Simulation summary

Formula	Space group	experimental value	Method	Mean atomic volume [Å³ per atom]
SrCd2Br6	C2/m	-	rev-vdW-DF2	31.4
Ba₃S₂F₂	R-3m	-	r2SCAN+rVV10	26.9
RuCo₂DyB₂	Cmmm	-	r2SCAN meta-GGA	11.5
norsethite BaMgC₂O₆	R-3c	BaMgC2O6 (R32): volume = 12.21 Å³/atom (diffraction)	r2SCAN meta-GGA	12.2